Computed values

When Li2Zr2N3 (#166) is calculated with r2SCAN+rVV10, the mean atomic volume is 11 Å³ per atom. We ran r2SCAN+rVV10 on HgTe (F-43m) and found that its mean atomic volume is 35 Å³ per atom. Measurements on it find a volume of 33.50 Å³/atom (diffraction). We ran r2SCAN on BaPtSi3 (#107) and found that its mean atomic volume is 20 Å³ per atom. When LiFe2Ga2RhO8 (#96) is calculated with r2SCAN+U, the mean atomic volume is 10 Å³ per atom. We ran r2SCAN+rVV10 on Ba2BiTe (C2/m) and found that its mean atomic volume is 44 Å³ per atom. When Hf3CoRh2Bi3 (#62) is calculated with r2SCAN, the mean atomic volume is 20 Å³ per atom. When ZnAl4As4S (#160) is calculated with r2SCAN, the mean atomic volume is 22 Å³ per atom. When Zn3Ge2As4P2H4 (#122) is calculated with r2SCANh, the mean atomic volume is 18 Å³ per atom. We ran PBEsol on Ti3Te2 (#139) and found that its mean atomic volume is 21 Å³ per atom. We ran r2SCAN on K2GeH3 (P3m1) and found that its mean atomic volume is 30 Å³ per atom. When Rb5Li8Mg6H8F17 (#65) is calculated with r2SCAN+rVV10, the mean atomic volume is 11 Å³ per atom. When Rb2AgAlSb2 (#72) is calculated with r2SCAN+rVV10, the mean atomic volume is 31 Å³ per atom.